Benchmark for Ho4NiB14 (P4/mnc)

### Volume
| source | value | notes |
|---|---|---|
| DFT-r2SCAN | 10.14 Å³/atom | calculated |
| measured | 10.20 Å³/atom | 300 K, diffraction |